{"formula": "thallium monoselenide(101) surface", "sg": "#140", "case": "7.8-Å-thick slab", "xc": "LDA", "remark": "doubtful: the cells may differ in a second way, such as a distortion that only some of them made, so their differences needn't come from the stated change", "theoretical min. direct gap [eV]": 0.715, "experimental value": "bulk TlSe (I4/mcm): smallest direct gap = 1.05 eV (along c, polarised optical measurement)"}